According to DFT (PBEsol), the (010) surface of IrP2 in P21/c (14.5 Å film) has a calculated band gap of 0.0 eV. In experiments on bulk IrP2 (arsenopyrite, P21/c), the optical gap is 1.0 eV (powder, 295 K, approximate, diffuse reflectance).

According to r2SCAN+rVV10, Ti5Mn4Co in P4/mmm (remark: doubtful) has a calculated band gap of 0.0 eV.

At the AM05 level, the (11-20) LuCuO2 surface in R-3m (3.4 Å slab) shows a calculated band gap of 2.4 eV.

According to TM, the (001) SrY2F8 surface in C2 (5.1 Å slab) has a calculated band gap of 6.4 eV.

According to HSE06 hybrid DFT, the (001) Hf3CoGe2 surface in Pnma (5.1 Å slab) has a calculated band gap of 0.0 eV.

According to HSE06 hybrid DFT, Sc3RhGa3Si2 in P-62m has a calculated band gap of 0.0 eV.

At the r2SCAN+rVV10 level, a two-dimensional (2D) nanosheet of ZrTi3Se8 in R-3m (1L) shows a calculated band gap of 0.0 eV.

At the HSE06 hybrid DFT level, the (100) surface of SnPtO4 in Cmmm (16.3 Å film) shows a calculated band gap of 1.1 eV.

According to HSE06 hybrid DFT, the (010) Ti6CoCu5 surface in Cmm2 (19.4 Å slab) has a calculated band gap of 0.0 eV.

At the HSE06 hybrid DFT level, the (010) surface of Ti3Se in Cmcm (14.1 Å film) shows a calculated band gap of 0.0 eV.

According to HSE06+D3(BJ), Bi2InSbSTe5 in Pm has a calculated band gap of 0.6 eV.

At the DFT (PBEsol) level, the (11-20) Mg2Cd3Te5 surface in R3m (9.2 Å slab) shows a calculated band gap of 1.8 eV. Measurements on Cd0.6Mg0.4Te (alloy, F-43m) find a band gap of 2.35 eV (film, 5 K).

At the DFT-LDA level, the (110) surface of AlY in Pm-3m (7.6 Å film) shows a calculated band gap of 0.0 eV.

At the HSE06 hybrid DFT level, the (010) IrIn3 surface in Pnma (8.3 Å slab) shows a calculated band gap of 0.0 eV. Measurements on bulk IrIn3 (P42/mnm) find a band gap of 0 eV (metallic, no gap).

At the HSE06 hybrid DFT level, the (010) surface of Ti2Ni2GeSi in Pmc21 (14.0 Å film) shows a calculated band gap of 0.0 eV.

According to DFT (PBEsol), the (001) surface of LaRhBN in P4/nmm (7.5 Å film) has a calculated band gap of 0.0 eV.

According to DFT (PBEsol), the (110) Na5Cl4Br surface in C2/m (7.6 Å slab) has a calculated band gap of 4.3 eV.

According to HSE06 hybrid DFT, Cd6S2Se3Te in P31m has a calculated band gap of 1.7 eV.

According to TPSSh, Sr2TaNbN2O4 in I4 has a calculated band gap of 2.2 eV.

At the HSE06 hybrid DFT level, the (10-10) Ag2Cr2TiSe6 surface in P-31m (16.3 Å slab) shows a calculated band gap of 0.5 eV.

At the r2SCAN+D3(BJ) level, the (100) MoRh2 surface in Pnma (4.7 Å slab) shows a calculated band gap of 0.0 eV. As measured, bulk MoRh2 (ε, hexagonal, P63/mmc) has a band gap of 0 eV (a metal, no gap).

At the DFT-LDA level, the (100) BeCu2Br4 surface in I-42m (14.0 Å slab) shows a calculated band gap of 2.0 eV.

At the DFT (PBEsol) level, the (11-20) InGaZnO4 surface in R3m (8.3 Å slab) shows a calculated band gap of 1.4 eV. In the lab, bulk InGaZnO4 (R-3m) shows a band gap of 3.5 eV (single crystal).

At the rev-vdW-DF2 level, 3R-WS2 shows a calculated band gap of 1.0 eV. Experimentally, it has an optical gap of 2.07 eV (3R).